Simulation summary

rhombohedral KNa2Cu3P2 (space group R-3m, #166), neutral P-site vacancy, 32-atom cell, from the pure elements
functional: HSE
remark: doubtful: it includes the strain energy of another functional's geometry
defect formation energy: 3.35 eV

tetragonal FeRh2Ge (1 0 0) (space group I4/mmm, #139), 7.9 Å film
functional: WC
electronic density of states near the Fermi level (within about 0.2 eV): 0.870 states/eV per atom
spin polarization near EF: -33.01 %
highest spin magnetic moment among all atomic sites: 3.260 Bohr magnetons

monoclinic In2MnHfTiS6 (space group C2, #5)
functional: r²SCAN
heat of formation: -1.20 eV per atom

monoclinic Ba2In2O5 (barium indium oxide) (space group C2/m, #12), (0 0 1) facet, 5.9 Å film
functional: HISS
computed E_gap: 3.31 eV
observed: Ba2In2O5 (Ima2): optical gap 2.94 eV (at an unstated temperature, by diffuse reflectance spectroscopy, on a polycrystal)